Calculated properties

Calculations on the (010) surface of monoclinic HfO2 [P21/c] (7.7 Å film) with PET-OMat-S (machine-learned potential) yield a surface energy of 2.45 J/m2.
With SCAN, we obtain for the (100) facet of tetragonal NaAlGe (sodium aluminum germanide) [P4/nmm] (6.3 Å slab) a work function of 3.72 eV.
Calculations on beta-BaZn₂P₂(101) surface (7.6 Å slab) with revPBE yield an ionization energy of 4.47 eV. In experiments on BaZn2P2 (I4/mmm), the ionisation energy is 4.9 eV (powder, photoelectron yield spectroscopy).
Calculations on the (0001) surface of hexagonal diamond Sn [P63/mmc] (11.3 Å film, hydrogen-capped) with PBE yield a work function of 4.46 eV.